DFT results

fcc Fe / BLYP (remark: not the ground state; doubtful: the cell isn't fully relaxed) / density of electronic states g(E) within roughly 0.2 eV on either side of the Fermi level: 1.394 states/eV per atom / average electron speed at the Fermi level: 2.707 10⁵ m/s / spin polarization around the Fermi energy: -39.97 % / maximum spin magnetic moment on a single atom: 2.496 μ_B [experimental value: ordered moment = 0.7 μB (γ, for Fe, neutron diffraction)]
tetragonal ordered Ba0.5Ca0.5CrO3 (P4/mmm), (001) biaxial strain, ε = -3% / MACE-MPA-0 (machine-learned potential) (remark: not the ground state) / E(ε) − E(0): 16.27 meV atom⁻¹ / average in-plane stress (tensile positive): -7.471 GPa
rhombohedral Ga1 O6 Sc3 (R3) / PET-OMAD-S (machine-learned potential) / mean atomic volume: 11.1 Å3/atom
ordered GaTe0.5Se0.5, 2D form / LDA / lowest optical phonon frequency at Γ (imaginary shown as negative): 47.75 cm^-1
cubic Mn (Fm-3m) / r²SCAN / density of electronic states g(E) within roughly 0.2 eV on either side of the Fermi level: 1.308 states/eV per atom / average electron speed at the Fermi level: 4.304 10⁵ m/s / GH: 137.1 GPa / VRH-averaged elastic modulus E: 358.2 GPa / elastic modulus C11: 416.7 GPa / elastic modulus C12: 254.8 GPa [experimental value: Mn (I-43m): shear modulus = 76.52 GPa (298 K); Mn (α, I-43m): Young's modulus = 198 GPa (298 K)]
tetragonal Li3 O16 V8 Zn1 (P-4m2) / r²SCAN / magnetic moment: 0.00 μB per atom
matlockite (PbFCl) (P4/nmm) / GGA-PBE (remark: without LO-TO splitting) / highest Γ-point phonon frequency: 291 cm^-1
B-Ta2O5, at 4 gigapascals / GGA-PBEsol (remark: doubtful) / reciprocal of the direction-averaged inverse hole effective mass: 4.828 mₑ
orthorhombic Ge1 Ni1 Pt1 Si1 (Pmn21), (100) biaxial strain, ε = +1.5% / MACE-MPA-0 (machine-learned potential) / mean atomic volume: 14.8 Å3/atom
cubic perovskite BaZrO3 / GGA-PBEsol / Poisson's ratio (Voigt–Reuss–Hill average): 0.247 / polycrystalline longitudinal sound velocity: 6.875 km/s / shear sound speed (polycrystalline): 3.983 km/s / Debye temperature derived from elastic moduli: 537.0 K [experimental value: Poisson's ratio = 0.237 (polycrystal, 96% dense, 298 K), Debye temperature = 544 K (from elastic constants, ultrasonic pulse echo)]
monoclinic Nb1 O8 Ru1 V2 (Cm), +2.25% uniaxial strain parallel to [001] / PET-OMat-S (machine-learned potential) / mean atomic volume: 13.0 Å3/atom
rhombohedral ordered AlP0.5As0.5 (R3m) / GGA-PBEsol / elastic modulus C13: 42.17 GPa / elastic modulus C33: 153.4 GPa / elastic modulus C44: 37.32 GPa / Poisson's ratio (Voigt–Reuss–Hill average): 0.273 / estimated Vickers hardness (empirical correlation): 6.416 GPa / polycrystalline longitudinal sound velocity: 6.660 km/s
S1 Se1 W1, 2D form / revPBE (remark: doubtful) / electron affinity χ: 4.06 eV
trigonal Ge2 Mg1 O5 Zr1 (P3m1) / rVV10 (remark: doubtful) / CBM effective mass: 0.74 mₑ
monoclinic ordered Si0.25Ge0.75O2 (C2), +3% uniaxial strain parallel to [100] / r²SCAN / mean atomic volume: 14.8 Å3/atom
L12 PdCo3 / GGA-PBE / mean atomic volume: 12.1 Å3/atom
monoclinic Ga6 S7 (P21/m), at 6 gigapascals / GGA-PBEsol / unit-cell parameter a: 8.209 Å / b-axis lattice constant: 3.555 Å / lattice parameter c: 15.29 Å / theoretical density: 4.864 g/cm³ / ⟨dNN⟩: 2.373 Å / average Ga-site bond length (first coordination sphere): 2.535 Å
monoclinic Al1 Mg1 O5 P1 (P21/c), strained +3.38% in shear between [010] and [001] / PET-OMat-S (machine-learned potential) (remark: without LO-TO splitting) / highest Γ-point phonon frequency: 1140 cm^-1
C40 TaSi2 (P6422) / PET-OMAD-S (machine-learned potential) / bulk modulus K: 179 GPa [experimental value: bulk modulus = 192.5 GPa (295 K, resonant ultrasound spectroscopy)]
B1 SiC / SCAN / mean atomic volume: 8.2 Å3/atom [experimental value: SiC (R3m): volume = 10.33 Å³/atom (diffraction)]
vacancy-ordered double perovskite Cs2SnCl6 (Fm-3m), +0.8% uniaxial strain parallel to [001] / LDA / E(ε) − E(0): 0.105 meV atom⁻¹ / uniaxial stress (tension positive): 0.151 GPa
trigonal Al1 As2 B3 N2 (P3m1) / MACE-MPA-0 (machine-learned potential) / ΔHf: -0.21 eV per atom
pyrochlore Lu2Ti2O7 (Fd-3m) / vdW-DF2 (remark: doubtful) / reciprocal of the direction-averaged inverse hole effective mass: 1.187 mₑ
rhombohedral ordered Sc0.5In0.5N (R-3m) / GW (G₀W₀@PBE) / computed minimum direct band gap: 3.339 eV